DFT results

PBEsol predicts that double perovskite Sr2AlTaO6 has a cell volume per atom of 11.8 A^3/atom. HSE06@PBE gives Ga2AlP3 in Cc (under uniaxial strain of +1.5% in the [001] direction) a calculated minimum direct band gap of 2.729 eV. RPBE gives CsCuO in I4/mmm a calculated band gap Eg of 1.24 eV. PBEsol gives 3R-InAgO2 (remark: doubtful) a static dielectric constant ε0 of 9.0. r2SCAN+D3(BJ)-ATM predicts that ordered InP0.2As0.8 in I-4 ((001)-plane biaxial strain: +1%) has a calculated minimum direct band gap of 0.221 eV. PET-OMat-S (machine-learned potential) gives Be3MgS2Se2 in R3m a formation energy per atom of -0.93 eV per atom. PBEsol predicts that ReMoO6 in Pmm2 has a ρ_calc of 5.810 g cm⁻³, an average nearest-neighbor distance of 1.847 Å, a unit cell dimension a of 3.767 Å, a lattice parameter b of 7.547 Å, a c lattice constant of 3.802 Å and a mean distance between the rhenium site and the 5 closest atoms of 1.874 Å. HSE06@PBE predicts that HfSi3O8 in C2/m (lattice fixed to that of GeSi3O8) has a calculated band gap Eg of 5.67 eV. PBE predicts that TaNbO5 in Pmm2 (under uniaxial strain of -0.5% in the [001] direction) has an electron effective mass m* of 0.60 m0. PBE predicts that In5GaN6 in Pmm2 ((001)-plane biaxial strain: +1.5%) has a distance from N to its farthest first-shell neighbor of 2.206 Å and a (001) out-of-plane strain of -1.938 %. PBE+D3(BJ) predicts that 2H-WSe2 in P63/mmc ((0001)-plane biaxial strain: -1%) has a unit cell dimension a of 3.248 Å, a c lattice constant of 12.84 Å, a ρ_calc of 9.676 g cm⁻³, an average nearest-neighbor distance of 2.530 Å, a shortest W–neighbor distance in the first coordination shell of 2.530 Å and a distance from W to its farthest first-shell neighbor of 2.530 Å. Measurements on unstrained WSe2 (hexagonal, P63/mmc) find a = 3.29, c = 12.95 Å and a density of 9.2 g/cm³ (298 K). GFN1-xTB (tight binding) predicts that Ge-IV ((111)-plane biaxial strain: -1%) has an average DOS within approximately ±0.2 eV of the Fermi level of 0.181 states/eV per atom, a total energy per atom referenced to zero strain of 1.635 meV/atom and an average in-plane normal stress (+ tensile, − compressive) of -1.163 GPa. HSE06@PBE predicts that wurtzite SnC has a calculated minimum direct band gap of 1.730 eV. PBEsol predicts that WC-type NbN in P-6m2 has a bulk modulus B of 338 GPa. Experimentally, NbN (hexagonal epsilon-NbN, P63/mmc) has a bulk modulus of 373.3 GPa (ceramic, 300 K, ultrasonic interferometry). MACE-MPA-0 (machine-learned potential) predicts that ordered AlAs0.5P0.5 in R-3m (remark: without LO-TO splitting) has a highest optical phonon frequency at Γ of 286 cm-1. LDA gives CuSn3O4 in P4mm a formation energy per atom of -1.26 eV per atom. PBEsol gives YScInN3 in Cmmm an orientationally averaged effective hole mass (harmonic average) of 0.378 m0 and a ΔE relative to the I4mm configuration of 7.334 meV/atom. PBE predicts that Rh2Co4Ni in Imm2 (-1.6% biaxial strain in the (100) plane) has a cell volume per atom of 11.7 A^3/atom. AM05 gives face-centered cubic Au an average DOS within approximately ±0.2 eV of the Fermi level of 0.274 states/eV per atom and an average vF of 13.79 10⁵ m/s. PBEsol+D3 predicts that rhombohedral CdSnO3 ((0001)-plane biaxial strain: -1%) has an electron effective mass m* of 0.16 m0. LDA gives Cs2ZnS2 in Ibam (+3% biaxial strain in the (001) plane) a calculated band gap Eg of 2.51 eV. LDA gives ReSTe in R3m a cell volume per atom of 19.7 A^3/atom. Measurements on ReSTe (F-43m) find a volume of 21.19 Å³/atom (diffraction). PBE gives Ag2IBr in P4/mmm a ΔE relative to the P4/nmm configuration of 1.768 meV/atom. PBE+D3(BJ) gives CdI2-type SnSe2 (under uniaxial strain of +0.75% in the [11-20] direction) a total energy per atom referenced to zero strain of 0.386 meV/atom and a uniaxial stress σ (positive in tension) of 0.644 GPa. PBEsol gives ordered In0.25Ga0.75P in R3m ((0001)-plane biaxial strain: -1.5%) (remark: doubtful) an electron effective mass m* of 0.37 m0. PW91 gives ordered Cd0.2Zn0.8S in R3m a cell volume per atom of 21.1 A^3/atom. B3LYP gives ZnSiN2 in P3m1 a calculated minimum direct band gap of 2.477 eV. SevenNet-0 (machine-learned potential) predicts that Ru2RhPt in P3m1 (under uniaxial strain of -3.6% in the [1-100] direction) has a total energy per atom referenced to zero strain of 8.591 meV/atom and a uniaxial stress σ (positive in tension) of -4.923 GPa. PBE predicts that W3MoO12 in P4 has a frequency of the lowest Γ-point optical mode (negative values denote imaginary frequencies) of -225.9 cm-1. PBEsol gives LaTaO4 in P-4m2 an electron effective mass m* of 0.81 m0. PBEsol predicts that Cs2PbSnI6 in P4/m has a cell volume per atom of 46.2 A^3/atom. r2SCAN gives Ba3SrZr2Hf2O12 in I4mm (remark: doubtful: it includes the strain energy of another functional's geometry) a formation energy per atom of -3.62 eV per atom.